At the LDA level, a 2D sheet of C (+0.5% in-plane uniaxial strain perpendicular to the shortest lattice vector) (remark: doubtful: the k-mesh, or the interpolation on it, may be too coarse; without LO-TO splitting) shows a highest zone-center phonon of 1605 cm-1. At the PBE level, Hf$_{4}$ZrCoBi$_{9}$ (P4/n, No. 85) shows a lattice constant a of 9.286 Å and a lattice constant c of 8.892 Å. At the PBEsol level, Cu2Ga2SSe3 (C2) shows an electron effective mass of 0.05 m_e. According to PBE, ordered Sc$_{0.5}$Al$_{0.5}$N (Cm, No. 8) (in the GaAlN$_{2}$ lattice) has a hole mass (harmonic mean over directions) of 3.006 m_e. According to PBE, WPtS$_{2}$Se$_{2}$ (P-3m1, No. 164) (remark: doubtful) has a density of states within about 0.2 eV of the Fermi level of 0.194 states/eV per atom. At the PW91 level, ZrMoN$_{2}$ (P-6m2, No. 187) (under an applied pressure of 7.5 GPa) shows a density of states within about 0.2 eV of the Fermi level of 0.528 states/eV per atom and a mean Fermi velocity of 2.685 10⁵ m/s. According to LDA, ordered Sr$_{0.5}$Ca$_{0.5}$ZrO$_{3}$ (I-42m, No. 121) (remark: doubtful) has a hole mass (harmonic mean over directions) of 0.916 m_e. At the rigid-ion Morse (force field) level, Ba$_{2}$TiSnO$_{6}$ (P4/mmm, No. 123) (+0.8% (100) biaxial strain) shows a volume of 13.6 Å³/atom. At the r2SCAN level, Th$_{2}$SbN$_{2}$ (I4/mmm, No. 139) shows a volume of 22.8 Å³/atom. Measurements on Th2SbN2 (I4/mmm) find a volume of 22.25 Å³/atom (diffraction). According to PBE+U, LiFeZrO$_{4}$ (Imma, No. 74) has a magnetic moment of 0.00 μB/atom. At the PBE level, ScCuTe2 (P3m1) (+2% uniaxial strain along [11-20], other dimensions held) shows a computed band gap of 0.23 eV. At the PET-OMat-S (machine-learned potential) level, LiCuS (P-42m, No. 111) shows a volume of 14.4 Å³/atom. According to MACE-MPA-0 (machine-learned potential), ordered Ge$_{0.3125}$Si$_{0.6875}$ (Pm, No. 6) (-1% (001) biaxial strain) has a volume of 20.9 Å³/atom. According to HSE06@PBE, ordered KTa$_{0.5}$Nb$_{0.5}$O$_{3}$ (P4mm, No. 99) (-1.6% (001) biaxial strain) has a computed band gap of 3.60 eV. When unstrained KTa0.5Nb0.5O3 (alloy) is measured, the band gap is 3.6 eV. At the PBE level, Li3TaO4 (I4/mmm) shows a formation energy of -2.49 eV/atom. At the r2SCAN+D3(BJ) level, BiSbTe$_{3}$ (R3m, No. 160) shows a shear modulus (Hill average) of 19.86 GPa, a Young's modulus (Hill average) of 49.01 GPa, an elastic constant C11 of 73.83 GPa, an elastic constant C12 of 18.61 GPa and an elastic constant C13 of 19.06 GPa.